Computed values

crystal; symmetry; functional; volume [Å³/atom]; experimental value
As1 Ni1 Se1; P2₁/c, monoclinic; r2SCAN meta-GGA; 17; As1 Ni1 Se1 (P213): volume 16.66 Å³/atom (diffraction)
Ga2 Pd9 Sb1; P4/mmm, tetragonal; r2SCAN meta-GGA; 15; -
Bi1 O3 Pb1 Rb1; P2₁/m, monoclinic; r2SCAN meta-GGA; 21; -
C9H10N4O4; P-1; r2SCAN+rVV10; 9; -
Au4 Ba2 Sb1 Sn3; P-4m2, tetragonal; r2SCAN meta-GGA; 27; -
Br9 Cs3 La2; R-3c, rhombohedral; r2SCAN+rVV10; 38; -
Ba1 Ca1 Hg1 P2; Cmc2₁, orthorhombic; r2SCAN+rVV10; 26; -
Ta3V8Ir; R3m; r2SCAN meta-GGA; 14; -
Cd1 Rb2 Se4 Th1; P2/m, monoclinic; r2SCAN+rVV10; 31; -
P3 Ru6 Si1; P2₁/m, monoclinic; r2SCAN meta-GGA; 14; -
Li1 Nb3 O8; Cm, monoclinic; r2SCAN meta-GGA; 13; Li1 Nb3 O8 (P21/c): volume 11.40 Å³/atom (diffraction)
Au1 Mg3 Sc4; P4/mmm, tetragonal; r2SCAN meta-GGA; 22; -
Te1 Zn1; P6₃mc, hexagonal; r2SCAN+rVV10; 28; Te1 Zn1 (F-43m): volume 28.08 Å³/atom (diffraction)
CuRhBr6; C2/m; r2SCAN+rVV10; 26; -
As1 Po3 Tl3; R3m, rhombohedral; r2SCAN+rVV10; 35; -
Fr1 Hf1 K1 O3; Cmcm, orthorhombic; r2SCAN meta-GGA; 20; -
Al5 Pd4 Rh1; P4/mmm, tetragonal; r2SCAN meta-GGA; 14; -
Co2 In1 Sc6; Immm, orthorhombic; r2SCAN meta-GGA; 20; -
Ca3NTe; Pm-3m; r2SCAN meta-GGA; 23; -
V6Mo5Pt; Immm; r2SCAN meta-GGA; 14; -
C3 Ce1 O13 P1 Sr3; R3m, rhombohedral; r2SCAN+U; 13; volume 12.88 Å³/atom (diffraction)
La2CeBr6; C2/m; r2SCAN+rVV10; 33; -
Al1 Ba2 Ir1 O6; Fm-3m, cubic; r2SCAN meta-GGA; 12; -
Au1 O2 Rh1; P6₃/mmc, hexagonal; r2SCAN meta-GGA; 13; -